Simulation summary

In experiments on Pd2Ge (P-62m), a = 6.712, c = 3.408 Å (Fe2P type).
Task: estimate the r2SCAN0 result for hexagonal Pd₂Ge in P6̄2m.
Answer: lattice constant a 6.638 Å and lattice constant c 3.470 Å

Experimentally, CsAuCl3 (I4/mmm) has a = 7.51, c = 10.89 Å (K7_6).
Task: estimate the HSEsol result for mixed-valence perovskite CsAuCl₃.
Answer: lattice constant a 7.416 Å and lattice constant c 10.895 Å

When YN (Fm-3m) is measured, a = 4.894 Å (diffraction).
Task: estimate the r2SCANh result for rock salt YN in Fm3̄m.
Answer: lattice constant a 4.890 Å

Task: estimate the revPBE result for Tl₂Te in C2/c (remark: it relaxed far from the starting structure).
Answer: lattice constant a 16.722 Å, lattice constant b 9.409 Å, lattice constant c 33.510 Å and cell angle β 96.49 degrees

In experiments on BiNbO4 (Pnna), a = 5.683, b = 11.717, c = 4.985 Å (diffraction, on the paper's own axes).
Task: estimate the BLYP result for bismutocolumbite (BiNbO₄).
Answer: lattice constant a 5.899 Å, lattice constant b 11.973 Å and lattice constant c 5.148 Å

Experiment gives CoSi2 (Fm-3m) a = 5.37 Å (CaF2 type).
Task: estimate the rev-vdW-DF2 result for CaF2-type CoSi₂.
Answer: lattice constant a 5.347 Å

Task: estimate the MS2 result for α-FeP4 in P21/c.
Answer: lattice constant a 4.625 Å, lattice constant b 13.626 Å, lattice constant c 6.987 Å and cell angle β 101.42 degrees

Q: What does optB88-vdW give for Heusler Ru₂HfSn in Fm3̄m?
A: The lattice constant a is 6.438 Å.

Q: What does optB88-vdW give for NaYbP₂S₆ in P1̄?
A: The lattice constant a is 6.895 Å, the lattice constant b is 7.109 Å, the lattice constant c is 9.136 Å, the cell angle α is 87.58 degrees, the cell angle β is 87.22 degrees and the cell angle γ is 88.82 degrees.

Measurements on LaCuOSe (P4/nmm) find a = 4.067, c = 8.797 Å (powder, X-ray diffraction).
Task: estimate the BLYP result for LaCuOSe in P4/nmm.
Answer: lattice constant a 4.142 Å and lattice constant c 9.153 Å

Measurements on NaI (Fm-3m) find a = 6.46 Å (300 K).
Q: What does PBE0 give for rock salt NaI?
A: The lattice constant a is 6.488 Å.

In the lab, BiOI (P4/nmm) shows a = 3.984, c = 9.128 Å (tetragonal).
Q: What does DFT (PBEsol) give for tetragonal BiOI in P4/nmm?
A: The lattice constant a is 3.976 Å and the lattice constant c is 9.315 Å.

Measurements on ErPdSb (F-43m) find a = 6.472 Å (single crystal, single-crystal X-ray diffraction).
Task: estimate the r2SCANh result for half-Heusler ErPdSb.
Answer: lattice constant a 6.505 Å

Experimentally, CsTmZnTe3 (Cmcm) has a = 4.347, b = 16.712, c = 11.516 Å (153 K, diffraction, on the paper's own axes).
Q: What does B3LYP give for CsTmZnTe₃ in Cmcm?
A: The lattice constant a is 4.487 Å, the lattice constant b is 17.591 Å and the lattice constant c is 11.853 Å.

Q: What does rev-vdW-DF2 give for Rb₂Zn₃(SeO₃)₄ in P2₁/c?
A: The lattice constant a is 14.299 Å, the lattice constant b is 6.970 Å, the lattice constant c is 14.722 Å and the cell angle β is 93.87 degrees.

In experiments on ZnGa2O4 (Fd-3m), a = 8.34 Å (H1_1 (spinel type), diffraction).
Q: What does MS2 give for spinel ZnGa2O4 in Fd-3m?
A: The lattice constant a is 8.339 Å.

When Se (P3221) is measured, a = 4.36, c = 4.95 Å (298 K, crystalline).
Q: What does r2SCAN+rVV10 give for trigonal Se in P3221?
A: The lattice constant a is 4.296 Å and the lattice constant c is 5.037 Å.

Experimentally, InTe (Fm-3m) has a = 6.18 Å (cubic rocksalt, 300 K, powder X-ray diffraction).
Q: What does r2SCAN+D3 give for InTe in Fm-3m?
A: The lattice constant a is 6.188 Å.

Experiment gives AlO(OH) (Pnma) a = 9.421, b = 2.845, c = 4.401 Å (diffraction, on the paper's own axes).
Q: What does vdW-DF-cx give for diaspore (AlO(OH)) in Pnma?
A: The lattice constant a is 9.448 Å, the lattice constant b is 2.854 Å and the lattice constant c is 4.388 Å.

In experiments on Zr3Au (Pm-3n), a = 5.482 Å (A15).
Q: What does r2SCAN+D3 give for A15 Zr₃Au?
A: The lattice constant a is 5.477 Å.

Experimentally, Bi4Ge3O12 (I-43d) has a = 10.52 Å.
Task: estimate the r2SCAN0 result for Bi₄Ge₃O₁₂ in I4̄3d.
Answer: lattice constant a 10.505 Å

Task: estimate the SCAN result for LaSbS₂Br₂ in P2₁/c.
Answer: lattice constant a 8.788 Å, lattice constant b 9.323 Å, lattice constant c 17.646 Å and cell angle β 104.21 degrees

In experiments on K2AgVS4 (Fddd), a = 5.807, b = 12.939, c = 22.296 Å (diffraction, on the paper's own axes).
Q: What does BLYP give for K₂AgVS₄ in Fddd?
A: The lattice constant a is 5.979 Å, the lattice constant b is 13.627 Å and the lattice constant c is 23.225 Å.

When NaNbO3 (Pbcm) is measured, a = 5.501, b = 5.562, c = 15.537 Å (diffraction, on the paper's own axes).
Task: estimate the DFT-LDA result for P-phase NaNbO₃ in Pbcm.
Answer: lattice constant a 5.420 Å, lattice constant b 5.493 Å and lattice constant c 15.317 Å

Measurements on ZrZn2 (Fd-3m) find a = 7.393 Å.
Task: estimate the PBE0 result for C15 ZrZn₂.
Answer: lattice constant a 7.394 Å

Experimentally, LaRh2 (Fd-3m) has a = 7.64 Å (C15 Cu2Mg type).
Task: estimate the r2SCAN meta-GGA result for C15 LaRh₂ in Fd3̄m.
Answer: lattice constant a 7.651 Å

Measurements on AgF (Fm-3m) find a = 4.922 Å (rock salt, single crystal, 100 K, single-crystal X-ray diffraction).
Q: What does r2SCAN+D3 give for NaCl-type AgF?
A: The lattice constant a is 4.893 Å.

Experimentally, TaMn2 (P63/mmc) has a = 4.858, c = 7.956 Å (MgZn2 type (C14)).
Q: What does DFT (PBE) give for TaMn₂ in P6₃/mmc?
A: The lattice constant a is 4.808 Å.

As measured, CsGdCdSe3 (Cmcm) has a = 4.278, b = 15.832, c = 11.155 Å (153 K, diffraction, on the paper's own axes).
Q: What does vdW-DF3-opt2 give for CsGdCdSe₃ in Cmcm?
A: The lattice constant a is 4.281 Å, the lattice constant b is 15.731 Å and the lattice constant c is 11.115 Å.

When RbOs2O6 (Fd-3m) is measured, a = 10.114 Å (300 K, diffraction).
Q: What does revPBE give for RbOs2O6 in Fd-3m?
A: The lattice constant a is 10.265 Å.

Task: estimate the r2SCAN+D3 result for CaTiSiO₅ in C2/c.
Answer: lattice constant a 6.538 Å, lattice constant b 8.678 Å, lattice constant c 7.006 Å and cell angle β 113.67 degrees

Experimentally, TiF3 (R-3c) has a = 5.44, c = 13.61 Å (VF3 type).
Task: estimate the optB88-vdW result for rhombohedral TiF₃.
Answer: lattice constant a 5.383 Å and lattice constant c 13.662 Å